Computed values

At the r2SCAN+rVV10 level, triclinic CuC10O2N2H8S2 (space group P-1, no. 2) shows a volume of 10.6 Å³/atom. In the lab, CuC10O2N2H8S2 (P-1) shows a volume of 10.94 Å³/atom (150 K, diffraction).